Computed values

r2SCAN+SOC gives tetragonal BaPt$_2$P (I4$_1$/amd, No. 141) (ε$_{biax}$ = +3% in the (110) plane) an electronic density of states near the Fermi level (within about 0.2 eV) of 0.319 states/eV per atom.
MACE-MPA-0 (machine-learned potential) gives CoPdGeSi3 (R3m) (on the lattice of CoNiGeSi3) a bulk modulus of 221 GPa.
WC gives orthorhombic ordered In$_{0.25}$Al$_{0.75}$P (Amm2, No. 38) (ε$_{biax}$ = -1% in the (100) plane) an E$_{strained}$ − E$_{unstrained}$ of 2.150 meV per atom and a mean in-plane stress σ$_∥$ (positive = tensile) of -1.584 GPa.
r2SCAN meta-GGA predicts that tetragonal UPSe (P4/nmm, No. 129) (+0.8% strain applied along the [001] axis) has a cell volume per atom of 21.8 Å3/atom. In experiments on unstrained UPSe (P4/nmm), the volume is 21.30 Å³/atom (diffraction).
r2SCAN-L gives hexagonal close-packed Ni a theoretical E$_{gap}$ of 0.00 eV. When Ni (phase not stated) is measured, the band gap is 0 eV (a metal, no gap).
r2SCAN+D3(BJ) gives monoclinic TeAsI (C2/m, No. 12) a harmonic mean of the directional hole effective masses of 1.099 m_0, a G$_{Hill}$ of 9.57 GPa, an E$_{VRH}$ of 25.01 GPa, a relative energy vs. the P3m1 polymorph of 0.03 meV per atom and a Poisson's ratio (Hill) of 0.306.
DFT (PBEsol) gives LiNaPb2Cl6 (R3) a formation energy from the elements of -1.43 eV atom⁻¹.
r2SCAN meta-GGA predicts that SiO2 (P21/c) (-2.25% biaxial strain in the (100) plane) has a cell volume per atom of 15.2 Å3/atom. When unstrained SiO2 (P3221) is measured, the volume is 12.56 Å³/atom (298 K, diffraction).